- AlSc2N3 (Immm): LDA theoretical bandgap 0.38 eV
- vacancy-ordered double perovskite Cs2PbCl6 (Fm-3m): HSE theoretical bandgap 2.47 eV
- WMoS$_4$ (P$\bar{6}$m2, hexagonal): GFN1-xTB (tight binding) (remark: doubtful: it relaxed to a cell whose proportions differ from the given one's by over 8%) theoretical bandgap 0.93 eV; vs experimental value: WMoS4 (alloy, P63/mmc): band gap = 1.4 eV (photoluminescence at ambient conditions)
- cubic perovskite TiPbO$_3$: PBEsol0 theoretical bandgap 3.48 eV
- Al$_2$RhRu$_3$Ti$_2$ (P4/mmm, tetragonal), +2% biaxial strain in the (001) plane, other dimensions held: GGA-PBE theoretical bandgap 0.00 eV
- Cd3HgTe4 (Cm), +2% biaxial strain in the (100) plane, other dimensions held: HSE06@PBE theoretical bandgap 0.76 eV; vs experimental value: Cd0.75Hg0.25Te (alloy, F-43m): optical gap = 1.03 eV (film, electrodeposited, annealed at 300 C, optical absorption)
- Pt3S2Se4 (P-3m1), +1.5% uniaxial strain along [11-20]: LDA theoretical bandgap 0.00 eV
- NaLiW2O4 (C2/m), +1.5% uniaxial strain along [010]: GGA-PBEsol theoretical bandgap 0.00 eV
- GeCo (Pm$\bar{3}$m, cubic): SCAN theoretical bandgap 0.00 eV; vs experimental value: GeCo (P213): band gap = 0 eV (metallic, no gap)
- antifluorite Li2S (Fm-3m), +2.4% biaxial strain in the (110) plane: GGA-PBE theoretical bandgap 3.31 eV
- SiO$_2$ (Cc, monoclinic): HSE06@PBE theoretical bandgap 7.36 eV; vs experimental value: SiO2 (phase not stated): band gap = 9.0 eV (300 K)
- Sn$_2$MoS$_3$Se$_3$ (P3m1, trigonal): HSE theoretical bandgap 0.00 eV